First-principles data

Experiment gives GaIr (Pm-3m) a volume of 13.55 Å³/atom (diffraction). HSE06 hybrid DFT predicts that GaIr (P63/mmc, #194) has a mean atomic volume of 15.8 Å3/atom.
DFT (PBEsol) gives RuCo5Cu2 (P-6m2) (+2.25% shear strain between [11-20] and [0001]) a total magnetic moment per atom of 0.98 Bohr magnetons per atom.
DFT-LDA gives C2N2O6S2 (C2/c, #15) (under 6 GPa) (remark: doubtful) a direction-averaged hole mass mh (harmonic mean) of 4.186 m₀.
PET-OMAD-S (machine-learned potential) gives GaAl7N2As6 (Pm) a lowest Γ-point phonon frequency excluding acoustic modes (imaginary reported as negative) of 27.60 1/cm.
r2SCAN+rVV10 gives As (C2/m, #12) a DOS within ~0.4 eV of EF of 0.117 states/eV per atom.
PET-MAD-S 1.6 (machine-learned potential) gives La2ScTe (Cmme) (remark: without LO-TO splitting) an ω_max(Γ) of 170 1/cm.
SevenNet-l3i5 (machine-learned potential) gives trirutile-type Bi2MgO6 (+3% [110] uniaxial strain, lateral dimensions fixed) an elastic strain energy of 8.106 meV per atom and a uniaxial normal stress (compression negative) of 6.185 GPa.
In experiments on unstrained Ni (Fm-3m), the saturation moment per atom is 0.6 μB (bulk value). OFR2 gives Ni (under uniaxial strain of +1.5% in the [111] direction) a total magnetic moment per atom of 0.67 Bohr magnetons per atom.
GW (G0W0 from PBE) gives Cs2PdS2 (Cmc21, #36) ((100) biaxial strain, ε = -1.2%) a calculated E_gap of 2.19 eV.
DFT (PBEsol) gives CrGa12 (Im-3) a DOS within ~0.4 eV of EF of 0.398 states/eV per atom.
In experiments on Na2SeO4 (Fddd), the formation enthalpy is -1069 kJ/mol (298 K). DFT (PBEsol) gives Na2SeO4 (Cmcm) an E_form of -1.40 eV atom⁻¹.
DFT-LDA gives Al5Cu4Mn (P4/mmm, #123) a total magnetic moment per atom of 0.10 Bohr magnetons per atom.
PET-OMat-S+D3(BJ) (machine-learned potential) gives LiAgAlInS4 (I-4) (+2.25% shear strain between [001] and [100]) an elastic strain energy of 0.869 meV per atom and a τ_shear of 0.582 GPa.
PET-OMat-S (machine-learned potential) predicts that TiWRu2Si4 (P2/m) (remark: without LO-TO splitting) has an ω_max(Γ) of 419 1/cm.
r2SCAN meta-GGA gives BaPbTe2 (P4/mmm, #123) (remark: doubtful) a direction-averaged hole mass mh (harmonic mean) of 0.496 m₀.
HISS gives LaY2O4 (Cmcm) (-0.75% biaxial strain in the (001) plane) a calculated E_gap of 0.00 eV.
DFT (PBEsol) predicts that Mo6NbTa5 (Immm, #71) has a mean atomic volume of 16.3 Å3/atom.
HSE06 hybrid DFT gives Ag3Mn (Pm-3m, #221) (remark: not the ground state) a DOS within ~0.2 eV of EF of 0.280 states/eV per atom, a spin polarization near EF of -18.06 % and a largest atomic spin magnetic moment of 4.510 μ_B.
r2SCAN+D3(BJ) gives CH4N2O (P21212) (at 2 GPa) a direction-averaged hole mass mh (harmonic mean) of 3.733 m₀.
DFT (PBEsol) gives Ba2CdSrTe4 (P2/m, #10) a mean atomic volume of 36.6 Å3/atom.
DFT (PBEsol) predicts that AlN (F-43m) (at 12 GPa) has a CBM effective mass of 0.36 m₀.
r2SCAN meta-GGA predicts that FeO (P63/mmc, #194) has a total magnetic moment per atom of 2.01 Bohr magnetons per atom.
r2SCAN+rVV10 predicts that CsO4RbW (I-4, #82) (lattice fixed to that of CsRbOsO4) has a calculated E_gap of 4.85 eV.
PET-OMat-S (machine-learned potential) predicts that As4Fe2MnMo (Pm, #6) has a bulk modulus B of 130 GPa.